In experiments on C9H5F3MoO3 (P1) at ambient pressure, the highest zone-centre phonon is 3126 cm⁻¹ (ATR infrared spectroscopy).
Q: What does rVV10 give for C9H5F3MoO3 [P1] (under 4 GPa) (remark: without LO-TO splitting)?
A: The highest optical phonon frequency at Γ is 3243 1/cm.

Q: What does PET-OMAD-S (machine-learned potential) give for BiCs6SbSe6 [R3m] (remark: without LO-TO splitting)?
A: The highest optical phonon frequency at Γ is 213 1/cm.

Task: estimate the MACE-MPA-0 (machine-learned potential) result for the Mo-Rh-Co compound MoRh2Co [Cmcm] (remark: without LO-TO splitting).
Answer: highest optical phonon frequency at Γ 230 1/cm

Task: estimate the PET-MAD-S 1.6 (machine-learned potential) result for Cu3SbTe4 [C2/m] (remark: without LO-TO splitting).
Answer: highest optical phonon frequency at Γ 214 1/cm

Task: estimate the PET-OMat-S (machine-learned potential) result for the ruthenium germanide Ru2Ge [P63/mmc] (remark: without LO-TO splitting).
Answer: highest optical phonon frequency at Γ 249 1/cm

Task: estimate the PBEsol result for the Ti-Ru-Ni-Pt compound Ti2RuNi2Pt5 [P4/mmm] (remark: without LO-TO splitting).
Answer: highest optical phonon frequency at Γ 296 1/cm

Q: What does PBEsol give for Pb6S2SeTe3 [Pmmm] (remark: without LO-TO splitting)?
A: The highest optical phonon frequency at Γ is 177 1/cm.

Q: What does PBEsol give for the W-Mo-Ir-Rh compound WMoIrRh [Pmmm] (remark: without LO-TO splitting)?
A: The highest optical phonon frequency at Γ is 213 1/cm.

Task: estimate the PET-OMat-S (machine-learned potential) result for the Fe-Co-Zn compound FeCoZn [P63/mmc] (remark: without LO-TO splitting).
Answer: highest optical phonon frequency at Γ 269 1/cm

Q: What does PET-OMat-S (machine-learned potential) give for the Co-Mo-Ir-Rh compound CoMoIrRh [Pmmm] (remark: without LO-TO splitting)?
A: The highest optical phonon frequency at Γ is 198 1/cm.

Q: What does HSE06 give for the Zr-Ag-Al compound ZrAg6Al [P4/mmm] (remark: without LO-TO splitting)?
A: The highest optical phonon frequency at Γ is 239 1/cm.

Task: estimate the PET-OMat-S (machine-learned potential) result for Sn4Cd4S2Te5Se [P2/m] (remark: without LO-TO splitting).
Answer: highest optical phonon frequency at Γ 167 1/cm

Q: What does PBEsol give for the magnesium cadmium zinc oxide Mg2CdZnO4 [P3m1] (biaxial ε∥ = -1.2%, (0001) plane) (remark: without LO-TO splitting)?
A: The highest optical phonon frequency at Γ is 624 1/cm.

Task: estimate the r²SCAN result for the Mo-Ni-Al compound Mo5Ni6Al [Immm] (remark: without LO-TO splitting).
Answer: highest optical phonon frequency at Γ 337 1/cm

Task: estimate the PET-OMat-S (machine-learned potential) result for the tantalum niobium tungsten carbide Ta3Nb2WC6 [P3m1] (remark: without LO-TO splitting).
Answer: highest optical phonon frequency at Γ 663 1/cm

Q: What does HSE06+D3(BJ) give for C8H9NSe [P-1] (under 1 GPa) (remark: without LO-TO splitting)?
A: The highest optical phonon frequency at Γ is 3261 1/cm.

Task: estimate the EAM (force field) result for Fe2CoNi8 [C2/m] (remark: without LO-TO splitting).
Answer: highest optical phonon frequency at Γ 298 1/cm

Q: What does MACE-MPA-0 (machine-learned potential) give for Hf3FeRh2 [P4/mmm] (remark: without LO-TO splitting)?
A: The highest optical phonon frequency at Γ is 178 1/cm.

Task: estimate the PET-OMAD-S (machine-learned potential) result for the scandium indium sulfide ScInS2 [P63/mmc] (remark: without LO-TO splitting).
Answer: highest optical phonon frequency at Γ 352 1/cm

Q: What does PBEsol give for SnPb4S3Se2 [I4/mmm] (remark: without LO-TO splitting)?
A: The highest optical phonon frequency at Γ is 219 1/cm.

Q: What does MACE-MPA-0 (machine-learned potential) give for the scandium niobium indium carbide ScNbInC [P-3m1] (remark: without LO-TO splitting)?
A: The highest optical phonon frequency at Γ is 500 1/cm.

Q: What does MACE-MPA-0 (machine-learned potential) give for K2FeO2F4 [C2/m] (remark: doubtful: it relaxed to a cell whose proportions differ from the given one's by over 8%; without LO-TO splitting)?
A: The highest optical phonon frequency at Γ is 450 1/cm.

Q: What does PBEsol give for the Ti-Cu-Al compound TiCu2Al [P4/mmm] (remark: without LO-TO splitting)?
A: The highest optical phonon frequency at Γ is 289 1/cm.

Q: What does r²SCAN give for the W-Pt compound WPt5 [P4/mmm] (remark: without LO-TO splitting)?
A: The highest optical phonon frequency at Γ is 185 1/cm.